PtSn4 intermetallic [P3_121] / rev-vdW-DF2 / calculated band gap 0.00 eV [measured: PtSn4 (orthorhombic PtSn4 type, Ccce): band gap 0 eV (metallic, no gap)]
SiSn [I-4] / M05-2X / calculated Eg (direct) 3.345 eV
AlBaGeH [P3m1], uniaxial strain ε = +0.5% along [0001] / DFT (PBEsol) / CBM effective mass 0.25 m₀
C11H13ClN2O [P-1], +1.5% [100] uniaxial strain, lateral dimensions fixed / HSE06+D3 / calculated Eg (direct) 4.206 eV
iron carbide (Fe2C) [I4/mcm], pressure: 4 GPa / DFT (PBEsol) / N(E) within ~0.2 eV of EF 0.931 states/eV per atom / near-EF spin polarization -26.85 % / highest spin moment of any atom 1.584 μ_B / MAE (positive for easy axis) -0.008 meV per atom / Ku -0.147 MJ/m³ / orbital contribution to the magnetic moment of the most magnetic element 0.024 μ_B
TiMo3Co8 [P3m1] / DFT (PBEsol) / volume per atom 11.6 Å³/atom
manganese aluminum germanide (MnAl2Ge) [Cmcm], (010) biaxial strain, ε = -3% / SCAN+rVV10 / net magnetic moment μ 0.24 μ_B/atom
Ga3Se3S [R-3m] / DFT-LDA / N(E) within ~0.4 eV of EF 0.271 states/eV per atom / arithmetic mean of the Voigt and Reuss shear moduli 20.75 GPa / modulus of elasticity (Hill average) 56.77 GPa / C11 103.8 GPa / C12 53.53 GPa / C13 52.13 GPa
Ti6ZnBi2 [P-62m] / r2SCAN meta-GGA / formation energy from the elements -0.20 eV atom⁻¹
beryllium copper zirconium sulfide (BeCu2ZrS4) [I-42m] / DFT-LDA / CBM effective mass 1.04 m₀
B4BiAsSb2 [Amm2], +1.6% biaxial strain parallel to (001), zero out-of-plane strain / B3PW91 / calculated band gap 1.49 eV
Ga7P2As3Sb2 [Cm] / DFT (PBEsol) / threshold energy for strong absorption (10 per micrometer) 1.712 eV / R(589 nm) 43.03 % / optical constant n at 589 nm 4.336 / Im(ñ) at 589 nm 1.404 / optical constant n at 193 nm 0.963 / Im(ñ) at 193 nm 2.533
C28H12F4N4O2S2 [P-1], pressure: 1 GPa / r2SCAN+D4 (remark: doubtful) / CBM effective mass 1.59 m₀
chromium vanadium molybdenum nitride (CrVMoN3) [P3m1] / DFT (PBEsol) (remark: doubtful) / formation energy from the elements -0.66 eV atom⁻¹
cubic double perovskite MoFeBa2O6, (110) biaxial strain, ε = -2.4% / r2SCAN meta-GGA / volume per atom 12.7 Å³/atom [measured: unstrained MoFeBa2O6 (Fm-3m): volume 13.13 Å³/atom (diffraction)]
calcium bismuth oxide (Ca3BiO6) [R-3] / BLYP / volume per atom 16.0 Å³/atom
magnesium hafnium carbide (MgHf2C) [R3m] / WC / calculated band gap 0.00 eV
hafnium zirconium vanadium nitride (HfZrV2N4) [P3m1] / rev-vdW-DF2 / N(E) within ~0.2 eV of EF 0.561 states/eV per atom / near-EF spin polarization 8.60 % / highest spin moment of any atom 0.760 μ_B
YCrGa5 intermetallic [P4/mmm], spin-unpolarized / DFT-LDA / calculated band gap 0.00 eV
Nb2Ag [I4/mmm] / DFT (PBEsol) / N(E) within ~0.2 eV of EF 0.696 states/eV per atom / Fermi-surface average of vF 5.323 10⁵ m/s
ruthenium nickel silicide (RuNi5Si6) [Pmm2] / r2SCAN meta-GGA / lowest Γ-point phonon frequency excluding acoustic modes (imaginary reported as negative) 87.69 cm⁻¹
Na4IrS4 [C2/m] / TASK (remark: not the ground state) / net magnetic moment μ 0.33 μ_B/atom
C18H8N4O2 [C2/m], pressure: 2 GPa / r2SCAN meta-GGA (remark: doubtful) / CBM effective mass 1.30 m₀
ferroelectric TaLiO3, +2% [1-100] uniaxial strain, lateral dimensions fixed / r2SCAN0 / calculated Eg (direct) 6.323 eV [measured: unstrained TaLiO3 (R3c): smallest direct gap 4.9 eV (298 K)]